Calculated properties

formula & space group & case & theory & remark & result & measured \\
\hline
Ti2SiAsTe2 & P-4m2 & - & optB88-vdW & - & DOS near E$_F$ (about ±0.2 eV) 0.375 states/eV per atom & - \\
Al4As3Sb & R3m & -2% uniaxial strain along [0001] & HSE & - & avg. transverse strain ε$_T$ 0.426 % & - \\
BeMg3S2Se2 & R3m & - & PET-OMAD-S (machine-learned potential) & - & E$_f$ -1.12 eV per atom & - \\
Ni2In-type CaH2 & P63/mmc & started as Cmcm & OFR2 & - & E$_f$ -0.58 eV per atom & CaH2 (Pnma): formation enthalpy -181 kJ/mol \\
La6FeBi2 & P-62m & - & HSE & - & total magnetic moment per atom 0.43 μB per atom & - \\
C$_{16}$H$_4$Br$_4$N$_4$ & P$\bar{1}$, triclinic & +1.2% isotropic strain within the (100) plane & HSEsol & - & average electron effective mass 3.43 m_e & - \\
CuMn$_2$Se$_4$ & Fd$\bar{3}$m, cubic & ferromagnetic alignment & HSE & - & calculated band gap 0.00 eV & - \\
MgCN$_2$ & R$\bar{3}$m, rhombohedral & uniaxial strain ε = -3% along [0001] & evGW0@r²SCAN & - & calculated minimum direct band gap 6.782 eV & - \\
NaRuBi2O6 & R3 & - & SevenNet-l3i5 (machine-learned potential) & - & compression modulus 62 GPa & - \\
ZrGe$_5$As$_8$ & I$\bar{4}$, tetragonal & - & r²SCAN & - & V/N 22.4 A^3/atom & - \\
CsPbI$_3$ & Cmcm, orthorhombic & - & B3LYP & - & calculated band gap 3.52 eV & - \\
URh2Si2 & I4/mmm & +3.6% biaxial strain in the (110) plane & GGA-PBEsol & - & a-axis lattice constant 4.007 Å; unit-cell parameter c 10.38 Å; ρ$_{calc}$ 9.982 g cm⁻³; mean NN distance 2.543 Å; d$_{min}$(Si–first shell) 2.423 Å; longest Si–neighbour distance in the first coordination sphere 2.462 Å & unstrained URh2Si2 (I4/mmm): a = 4.008, c = 10.022 Å (diffraction) \\
Mg$_2$Cd$_2$S$_2$SeTe & Amm2, orthorhombic & - & r²SCAN & - & E$_f$ -1.06 eV per atom & - \\
Ba2SiTeSe3 & P21/m & - & GLLB-SC & - & average electron effective mass 0.63 m_e & - \\
Li$_2$PbSnS$_2$Se$_2$ & P2, monoclinic & +1.5% isotropic strain within the (001) plane & HSE & - & calculated band gap 2.66 eV & - \\
BaSr$_3$Zr$_4$O$_{12}$ & P$\bar{4}$2m, tetragonal & - & r²SCAN & doubtful & direction-averaged hole mass m$_h$ (harmonic mean) 2.967 m_e & - \\